First-principles data

formula; symmetry; system; method; remark; result; expt.
TlBi₂; P6/mmm, no. 191; -; MACE-MPA-0 (machine-learned potential); -; V/N 32 A^3/atom; -
CaPbHfTiO₆; Pm, no. 6; 3 GPa; LAK; doubtful: the cells may differ in a second way, such as a distortion that only some of them made, so their differences needn't come from the stated change; directional harmonic mean hole mass ⟨1/m_h*⟩⁻¹ 1.099 m_0; -
Sn₃S₄Se₂; P3m1, no. 156; -; LAK; doubtful: it includes the strain energy of another functional's geometry; heat of formation -0.4 eV per atom; -
Mo₃Fe₂B; P4₁32, no. 213; -; DFT-PBE; -; cell parameter a 6.790 Å; -
TiGe₂TaO₆; P4/mmm, no. 123; -; LAK; doubtful: it includes the strain energy of another functional's geometry; heat of formation -2.1 eV per atom; -
Na₂MnGeS₄; I-42m, no. 121; (110) plane strained biaxially by -3.6%, remaining dimensions unchanged; DFT-PBEsol; -; "largest on-site spin moment 4.001 μB; energy relative to the unstrained structure 17.59 meV atom⁻¹; ⟨σ_∥⟩ (tension positive) -4.033 GPa"; -
CdSnO₃; C2/m, no. 12; -; DFT-PBE; doubtful: it includes the strain energy of another functional's geometry; heat of formation -1.2 eV per atom; -
RuCoNiGe6; Imm2; on the lattice of RuCoNiSi6; PW91; -; calculated E_gap 0.0 eV; -
zinc-blende CdTe; F-43m; +1.6% uniaxial strain along [001], other dimensions held; DFT-PBE; -; "energy relative to the unstrained structure 1.136 meV atom⁻¹; uniaxial stress σ (positive in tension) 0.739 GPa"; -
trigonal Te; P3121; -4.5% uniaxial strain along [1-100]; PBE+D3(BJ); doubtful: the gap is so narrow that the bands may be crossed or inverted; calculated E_gap 0.0 eV; Te (P3121): band gap 0.34 eV (at 10 K, by optical absorption, on a single crystal)
AgBiSe₂; P4/mmm, no. 123; -; DFT-PBE; doubtful: it includes the strain energy of another functional's geometry; heat of formation -0.2 eV per atom; AgBiSe2 (P-3m1): formation enthalpy -94.1 kJ/mol (298 K, EMF)
BiOBr; Pnma, no. 62; biaxial ε_∥ = +0.75%, (001) plane; DFT-PBEsol; -; CBM effective mass 0.59 m_0; -
chalcopyrite AgGaS₂; I-42d, no. 122; starting from the monoclinic Cc structure; DFT-PBEsol; doubtful; mean clamped-ion dielectric constant 7.545; electronic permittivity 5.7 (optical reflectivity)
HfTi₂SiO₈; Pmmm, no. 47; -; DFT-PBE; -; calculated direct gap E_g,dir 1.316 eV; -
Ge₅Si₉; R3m, no. 160; (0001) plane strained biaxially by -4.5%, remaining dimensions unchanged; MACE-MPA-0 (machine-learned potential); -; "energy relative to the unstrained structure 61.98 meV atom⁻¹; ⟨σ_∥⟩ (tension positive) -11.51 GPa"; -
LaAgO₂; R-3m, no. 166; -; PBE+D3; -; V/N 20 A^3/atom; -
B₂NP; P3m1, no. 156; (11-20) plane strained biaxially by +2%, remaining dimensions unchanged; DFT-PBE; -; "energy relative to the unstrained structure 12.15 meV atom⁻¹; ⟨σ_∥⟩ (tension positive) 10.65 GPa"; -
NiSBr; -; sheet; rev-vdW-DF2; -; calculated E_gap 0.0 eV; -
AlN; -; two-dimensional crystal; DFT-PBEsol; -; calculated direct gap E_g,dir 3.674 eV; -
ordered Ga₀.₇₅In₀.₂₅Sb; P3m1, no. 156; -; DFT-PBEsol; doubtful; "shear modulus (VRH average) 24.86 GPa; Hill Young's modulus E_H 63.57 GPa; stiffness matrix element C11 81.67 GPa; stiffness matrix element C12 35.16 GPa; stiffness matrix element C13 23.55 GPa; stiffness matrix element C33 103.3 GPa"; -
ordered Ga₀.₆₂₅Al₀.₃₇₅N; P3m1, no. 156; -; DFT (r2SCAN); -; directional harmonic mean hole mass ⟨1/m_h*⟩⁻¹ 0.809 m_0; -
In2GaS3; Immm; -; DFT (r2SCAN); -; heat of formation -0.5 eV per atom; -
Fe3NiB4; Pmn21; -; SCAN; -; "D(E) averaged from about 0.4 eV below to about 0.4 eV above E_F 0.581 states/eV per atom; spin polarization near E_F -28.73 %; largest on-site spin moment 1.692 μB"; -
ZnWO₄; I4₁/a, no. 88; -; rVV10; -; V/N 12 A^3/atom; ZnWO4 (P2/c): volume 11.07 Å³/atom (293 K, diffraction)